Simulation summary

[DFT-HSE06] In5GaP4Sb2 [C222, no. 21]: lattice parameter along the a axis = 6.037 Å, b-axis lattice constant = 18.12 Å, cell length c = 6.037 Å, ρ = 5.084 g/cm^3, avg. NN distance rNN = 2.549 Å, shortest center-to-vertex distance in the In coordination polyhedron = 2.574 Å
[DFT-r2SCAN] WRuNi2 [P4/mmm, no. 123]: lattice parameter along the a axis = 3.634 Å, cell length c = 3.782 Å, ρ = 13.38 g/cm^3, avg. NN distance rNN = 2.569 Å
[DFT-HSE06] BaLaAgS3 [Cmcm, no. 63], +3% uniaxial deformation along [001]: lattice parameter along the a axis = 4.234 Å, b-axis lattice constant = 13.67 Å, cell length c = 11.12 Å, ρ = 4.956 g/cm^3, avg. NN distance rNN = 2.703 Å, shortest center-to-vertex distance in the S coordination polyhedron = 2.534 Å
[DFT-HSE06] CdZn2HgSeTe3 [Cm, no. 8], (001)-plane biaxial strain: +2%: lattice parameter along the a axis = 9.000 Å, b-axis lattice constant = 8.966 Å, cell length c = 6.138 Å, ρ = 6.072 g/cm^3, avg. NN distance rNN = 2.640 Å, shortest center-to-vertex distance in the Te coordination polyhedron = 2.682 Å
[DFT-r2SCAN] GaAl2BN4 [I-42m, no. 121]: lattice parameter along the a axis = 4.245 Å, cell length c = 8.304 Å, ρ = 4.228 g/cm^3, avg. NN distance rNN = 1.726 Å, shortest center-to-vertex distance in the B coordination polyhedron = 1.618 Å, longest B bond length in the first coordination shell = 1.618 Å
[DFT-r2SCAN] antiperovskite Ba3SnO: lattice parameter along the a axis = 5.465 Å, ρ = 5.563 g/cm^3, avg. NN distance rNN = 2.959 Å, mean separation ⟨d⟩ between barium and its 2 closest neighbors = 2.732 Å; vs expt.: a = 5.448 Å (diffraction)
[DFT-r2SCAN] InPS3Se [P1, no. 1], +1.5% uniaxial deformation along [001]: lattice parameter along the a axis = 5.770 Å, b-axis lattice constant = 5.867 Å, cell length c = 6.192 Å, ρ = 3.395 g/cm^3, avg. NN distance rNN = 2.153 Å, shortest center-to-vertex distance in the S coordination polyhedron = 2.047 Å
[DFT-PBEsol] hexagonal zinc selenide, 2 GPa: lattice parameter along the a axis = 3.941 Å, cell length c = 6.482 Å, ρ = 5.500 g/cm^3, avg. NN distance rNN = 2.418 Å, shortest center-to-vertex distance in the Zn coordination polyhedron = 2.418 Å, longest Zn bond length in the first coordination shell = 2.422 Å; vs expt.: ZnSe (wurtzite, P63mc) at ambient pressure: a = 3.996, c = 6.55 Å, density 5.26 g/cm³ (300 K)